When Ba8Fe3N8 in C2/m is calculated with DFT-r2SCAN, the volume is 22.2 Å³/atom.

When Na₂O in I4/mmm is calculated with DFT-r2SCAN, the volume is 13.8 Å³/atom. Experiment gives Na2O (Fm-3m) a volume of 14.25 Å³/atom (diffraction).

When Dy₃ScS₆ in R3̄ is calculated with DFT-r2SCAN, the volume is 25.0 Å³/atom.

We ran DFT-r2SCAN on NaZnZr₂F₁₁ in C2/m and found that its volume is 14.2 Å³/atom. Experimentally, it has a volume of 13.96 Å³/atom (293 K, diffraction).

When LiClO₄ in P2₁/m is calculated with r2SCAN+rVV10, the volume is 11.8 Å³/atom. In the lab, LiClO4 (Pnma) shows a volume of 12.05 Å³/atom (diffraction).

We ran DFT-r2SCAN on CrV₂O₄ in I4₁md and found that its volume is 9.7 Å³/atom.

When NaH₂AsO₄ in Cc is calculated with r2SCAN+rVV10, the volume is 10.4 Å³/atom.

When CsLi₅S₃ in P4/nmm is calculated with DFT-r2SCAN, the volume is 19.0 Å³/atom.

We ran r2SCAN+rVV10 on Cs5Rb3Ca4Cl16 in Pmc21 (no spin) and found that its volume is 34.3 Å³/atom.

We ran r2SCAN+rVV10 on CsAu(CN)₂ in R3̄m and found that its volume is 29.1 Å³/atom.

We ran DFT-PBE on Nb₄ReOs₃ in Im3̄m and found that its volume is 16.2 Å³/atom.

We ran DFT-r2SCAN on MgBeSiO₄ in I4̄ and found that its volume is 10.4 Å³/atom.